First-principles data

Compound  Symmetry  System  Method  Remark  Result  expt.
anatase HfO2  I41/amd  -  r²SCAN  -  mean atomic volume 14.0 Å3/atom  HfO2 (P21/c): volume 11.53 Å³/atom (diffraction)
CrFeCl4  Cm  -1.2% biaxial strain in the (001) plane  rev-vdW-DF2  -  mean atomic volume 20.7 Å3/atom  -
2H-Se2W  -  -4.5% uniaxial deformation along [0001]  PBE+D3(BJ)  -  E_strained − E_unstrained 11.19 meV per atom; uniaxial stress σ (positive in tension) -4.413 GPa  -
RuCoNiSi6  P3m1  -  MACE-MPA-0 (machine-learned potential)  without LO-TO splitting  highest-frequency Γ mode without LO–TO splitting 358 cm-1  -
CuPt-ordered In0.5Ga0.5P  R3m  at p = 3 GPa  PET-OMat-S+D3(BJ) (machine-learned potential)  -  mean atomic volume 22.0 Å3/atom  -
SrTiO3  Amm2  at 3 GPa  PBEsol  -  lattice parameter a 3.876 Å; b 5.481 Å; c 5.480 Å; density 5.235 g/cm³; mean distance to the closest neighbouring atom 2.093 Å; shortest center-to-vertex distance in the Sr coordination polyhedron 2.732 Å  SrTiO3 (Pm-3m) at ambient pressure: density 5.13 g/cm³ (specific gravity)
BiCa4OP  I4mm  -0.5% (100) biaxial strain  PBE  -  mean atomic volume 24.6 Å3/atom  -
ordered WS0.25Se1.75  Pm  -1% (001) biaxial strain  PBE+D3(BJ)  -  directionally averaged hole effective mass (harmonic mean) 0.873 m₀; E_strained − E_unstrained 3.101 meV per atom; avg. in-plane stress (+ = tension) -2.501 GPa  -
AuPS4  I-4  -  r²SCAN  -  Voigt–Reuss–Hill shear modulus 13.09 GPa; Hill Young's modulus E_H 33.70 GPa; stiffness matrix element C11 67.60 GPa; stiffness matrix element C12 5.28 GPa; stiffness matrix element C13 27.05 GPa; stiffness matrix element C33 23.73 GPa  -
GeSc2Se2Te2  -  sheet  PBE  -  average two-dimensional elastic modulus E_2D 86.48 N/m  -
HfS8Sn3  R-3m  -  PBE  without LO-TO splitting  highest-frequency Γ mode without LO–TO splitting 321 cm-1  -
ordered Ga0.375Al0.625As  P3m1  ordered, space group P3m1, 12% unlike pairs  PBE  -  theoretical lowest direct bandgap 0.785 eV  -